At the HSE06 hybrid DFT level, tetragonal ZnSiN2 (zinc silicon nitride) (space group I-42d, tetragonal) shows a density of 4.921 g/cm³, a mean distance to the nearest neighbour of 1.820 Å, a lattice constant a of 4.448 Å, a lattice constant c of 8.288 Å and a mean distance from the Zn site to its 4 nearest neighbours of 2.044 Å.
At the DFT-LDA level, trigonal Ni3AuSn2 (space group P-3m1, trigonal) shows a theoretical band gap of 0.00 eV.
At the DFT (PBEsol) level, rhombohedral Zn3N2 (zinc nitride) (space group R-3c, rhombohedral) shows a volume of 11.1 Å³ per atom.
At the PET-OMat-S (machine-learned potential) level, cubic Mg6GeO8 (space group Fm-3m, cubic) (pressurized to 6 GPa) shows a mean lattice thermal conductivity at 300 K of 16.41 W/(m K) and a mean lattice thermal conductivity at 300 K with a single isotope of each element of 16.94 W/(m K).
According to DFT (PBEsol), KCu3S2 (space group P-3m1) has a formation energy of -0.48 eV per atom.
At the DFT (PBEsol) level, NbWMo2 (space group Imm2) shows a lowest optical phonon at the zone centre (negative if imaginary) of 158.8 cm⁻¹, an electron-phonon coupling constant λ of 0.242 and an electrons' mean free path at 300 K of 19.75 nm.
At the AM05 level, trigonal Al3B3As4Sb2 (space group P3m1, trigonal) (-1.5% (0001) biaxial strain) (remark: doubtful: the k-mesh, or the interpolation on it, may be too coarse) shows an energy relative to the unstrained cell of 3.342 meV/atom and a mean in-plane stress, positive in tension of -2.139 GPa.
According to DFT-LDA, orthorhombic Ta2MoSi6 (space group C222, orthorhombic) has a density of states within about 0.2 eV of the Fermi level of 0.316 states/eV per atom.
According to SevenNet-l3i5 (machine-learned potential), rhombohedral CdAl4As4S (space group R3m, rhombohedral) (-0.5% (10-10) biaxial strain) has an energy relative to the unstrained cell of 0.412 meV/atom and a mean in-plane stress, positive in tension of -0.551 GPa.
At the PET-OMAD-S (machine-learned potential) level, orthorhombic In2GaBSb2As2 (space group Pmm2, orthorhombic) shows a volume of 25.3 Å³ per atom.
According to rVV10, rhombohedral CuSnGe2O6 (space group R3, rhombohedral) has a formation energy of -1.39 eV per atom.
At the DFT (PBEsol) level, AlSb (aluminum antimonide) (-2.4% (001) biaxial strain) shows a lowest optical phonon at the zone centre (negative if imaginary) of 318.3 cm⁻¹, a mean lattice thermal conductivity at 300 K of 38.63 W/(m K), a lattice thermal conductivity across the c axis at 300 K of 37.26 W/(m K), a lattice thermal conductivity along the c axis at 300 K of 41.38 W/(m K) and a mean lattice thermal conductivity at 300 K with a single isotope of each element of 39.45 W/(m K). Experiment gives unstrained AlSb (F-43m) a thermal conductivity of 0.6 W/(cm K) (298 K, lattice part) and a thermal conductivity of 57 W/(m K) (300 K, handbook value).